{"formula": "orthorhombic Fe14AlSn", "sg": "Cmmm", "xc": "PBEsol", "remark": "without LO-TO splitting", "highest Γ-point phonon frequency [1/cm]": 383}
{"formula": "rhombohedral PbHg2ZnTe4", "sg": "R3m", "xc": "PET-MAD-S 1.6 (machine-learned potential)", "remark": "without LO-TO splitting", "highest Γ-point phonon frequency [1/cm]": 121}
{"formula": "orthorhombic YPd2Zn", "sg": "Pmma", "xc": "SevenNet-0 (machine-learned potential)", "remark": "without LO-TO splitting", "highest Γ-point phonon frequency [1/cm]": 225}
{"formula": "orthorhombic KCNO", "sg": "Pbcm", "xc": "PBEsol", "remark": "without LO-TO splitting", "highest Γ-point phonon frequency [1/cm]": 2220}
{"formula": "orthorhombic Sc5Bi", "sg": "Cmmm", "xc": "PET-MAD-S 1.6 (machine-learned potential)", "remark": "without LO-TO splitting", "highest Γ-point phonon frequency [1/cm]": 225}
{"formula": "monoclinic Al2Ga2S5Se", "sg": "C2", "xc": "PBEsol", "remark": "without LO-TO splitting", "highest Γ-point phonon frequency [1/cm]": 395}
{"formula": "rhombohedral CO2", "sg": "R-3c", "case": "under an applied pressure of 4 GPa", "experimental value": "CO2 (alpha-CO2 (cubic), Pa-3): highest zone-centre phonon 2344 cm⁻¹ (film, 65 K, infrared transmission spectroscopy)", "xc": "PET-OMAD-S+D3(BJ) (machine-learned potential)", "remark": "without LO-TO splitting", "highest Γ-point phonon frequency [1/cm]": 2404}
{"formula": "cubic BaLaPt4", "sg": "F-43m", "xc": "MACE-MPA-0 (machine-learned potential)", "remark": "without LO-TO splitting", "highest Γ-point phonon frequency [1/cm]": 176}
{"formula": "monoclinic Pd2Pt2Ni7", "sg": "C2/m", "xc": "EAM (force field)", "remark": "without LO-TO splitting", "highest Γ-point phonon frequency [1/cm]": 264}
{"formula": "monoclinic Y2Pd6Al", "sg": "C2/m", "xc": "MACE-MPA-0 (machine-learned potential)", "remark": "without LO-TO splitting", "highest Γ-point phonon frequency [1/cm]": 367}
{"formula": "CdFe2O4", "sg": "Imma", "experimental value": "CdFe2O4 (Fd-3m): highest zone-centre phonon 644 cm⁻¹ (powder, Raman)", "xc": "SevenNet-l3i5 (machine-learned potential)", "remark": "without LO-TO splitting", "highest Γ-point phonon frequency [1/cm]": 638}
{"formula": "Au5Cu3", "sg": "I4mm", "xc": "HSE06", "remark": "without LO-TO splitting", "highest Γ-point phonon frequency [1/cm]": 187}
{"formula": "orthorhombic PbH3F", "sg": "Pnma", "xc": "rVV10", "remark": "without LO-TO splitting", "highest Γ-point phonon frequency [1/cm]": 1835}
{"formula": "cubic Cs2NpCl6", "sg": "Fm-3m", "xc": "MACE-MPA-0+D3(BJ) (machine-learned potential)", "remark": "without LO-TO splitting", "highest Γ-point phonon frequency [1/cm]": 284}
{"formula": "MnAu4Cd3", "sg": "I4/mmm", "xc": "MACE-MPA-0 (machine-learned potential)", "remark": "without LO-TO splitting", "highest Γ-point phonon frequency [1/cm]": 149}
{"formula": "TiCoAgAl", "sg": "I-4m2", "xc": "PET-OMat-S (machine-learned potential)", "remark": "without LO-TO splitting", "highest Γ-point phonon frequency [1/cm]": 344}
{"formula": "trigonal Cd3HgSeTe3", "sg": "P3m1", "xc": "r²SCAN", "remark": "without LO-TO splitting", "highest Γ-point phonon frequency [1/cm]": 181}
{"formula": "tetragonal TiFeBC", "sg": "P4/nmm", "xc": "MACE-MPA-0 (machine-learned potential)", "remark": "not the ground state; without LO-TO splitting", "highest Γ-point phonon frequency [1/cm]": 1064}
{"formula": "tetragonal Al3N2As", "sg": "I-4m2", "case": "biaxially strained by -0.75% in the (001) plane", "xc": "r²SCAN", "remark": "without LO-TO splitting", "highest Γ-point phonon frequency [1/cm]": 639}
{"formula": "tetragonal Ca4Zr3O10", "sg": "I4/mmm", "xc": "rigid-ion Morse (force field)", "remark": "without LO-TO splitting", "highest Γ-point phonon frequency [1/cm]": 940}
{"formula": "Ta4Cr2C3", "sg": "P3m1", "xc": "PBEsol", "remark": "without LO-TO splitting", "highest Γ-point phonon frequency [1/cm]": 698}
{"formula": "hcp Ru", "sg": "P63/mmc", "case": "-0.8% biaxial strain in the (0001) plane", "xc": "CHGNet 0.3.0 (machine-learned potential)", "remark": "without LO-TO splitting", "highest Γ-point phonon frequency [1/cm]": 102}
{"formula": "rhombohedral Pb3Sn2S3Te2", "sg": "R3m", "xc": "PET-OMAD-S (machine-learned potential)", "remark": "without LO-TO splitting", "highest Γ-point phonon frequency [1/cm]": 216}
{"formula": "trigonal Rb2NaMnH6", "sg": "P-3m1", "xc": "BEEF-vdW", "remark": "without LO-TO splitting", "highest Γ-point phonon frequency [1/cm]": 1493}
{"formula": "Co3Pd2", "sg": "P-3m1", "xc": "PET-OMat-S (machine-learned potential)", "remark": "without LO-TO splitting", "highest Γ-point phonon frequency [1/cm]": 276}
{"formula": "rhombohedral RhNi3Cu3Al", "sg": "R3m", "xc": "PET-OMat-S (machine-learned potential)", "remark": "without LO-TO splitting", "highest Γ-point phonon frequency [1/cm]": 326}
{"formula": "hexagonal MgAuSb", "sg": "P63mc", "xc": "MACE-MPA-0 (machine-learned potential)", "remark": "without LO-TO splitting", "highest Γ-point phonon frequency [1/cm]": 182}
{"formula": "NaAuCl4", "sg": "P21/c", "xc": "PET-OMAD-S+D3(BJ) (machine-learned potential)", "remark": "without LO-TO splitting", "highest Γ-point phonon frequency [1/cm]": 373}
{"formula": "tetragonal MnAl2B2", "sg": "P4/mbm", "xc": "SevenNet-0 (machine-learned potential)", "remark": "without LO-TO splitting", "highest Γ-point phonon frequency [1/cm]": 858}
{"formula": "orthorhombic CaMgTa4O10", "sg": "Amm2", "xc": "MACE-MPA-0 (machine-learned potential)", "remark": "doubtful: it relaxed to a cell whose proportions differ from the given one's by over 8%; without LO-TO splitting", "highest Γ-point phonon frequency [1/cm]": 883}
{"formula": "cubic K2LaRuO6", "sg": "Fm-3m", "xc": "PBEsol", "remark": "without LO-TO splitting", "highest Γ-point phonon frequency [1/cm]": 792}
{"formula": "orthorhombic ScNiO3", "sg": "Pnma", "xc": "PET-OMat-S (machine-learned potential)", "remark": "without LO-TO splitting", "highest Γ-point phonon frequency [1/cm]": 597}